Computed values

AlGa2N2As [I-4m2] was studied in GGA-PBE, where its volume equals 15 Å^3/atom.

Within HSE, BaPbTeSe [R3m] is found to have a calculated band gap of 2.0 eV.

Hf3MoSi4 [Pm] was studied in GGA-PBE, where its electronic density of states near the Fermi level (within about 0.2 eV) equals 0.481 states/eV per atom, its spin polarization around the Fermi energy equals 6.98 % and its largest local spin magnetic moment μ_spin equals 0.430 μB.

Fe2Co2Ni [C2/m] was studied in GGA-PBE, where its electronic density of states near the Fermi level (within about 0.2 eV) equals 0.937 states/eV per atom, its spin polarization around the Fermi energy equals -64.50 % and its largest local spin magnetic moment μ_spin equals 2.599 μB.

C15 ZrV2 [Fd-3m] (biaxially strained by -0.5% in the (110) plane) was studied in SCAN, where its volume equals 16 Å^3/atom. Measurements on unstrained ZrV2 (Fd-3m) find a volume of 17.15 Å³/atom (diffraction).

Within LDA, LaIrGe3 [I4mm] is found to have an electronic density of states near the Fermi level (within about 0.2 eV) of 0.293 states/eV per atom.

kyanite (Al2SiO5) (+3% uniaxial strain parallel to [001]) was studied in GGA-PBE, where its volume equals 10 Å^3/atom. In experiments on unstrained Al2SiO5 (P-1), the volume is 9.19 Å³/atom (diffraction).

Within PET-OMat-S (machine-learned potential), Sc3SnN [Pm-3m] is found to have a volume of 18 Å^3/atom.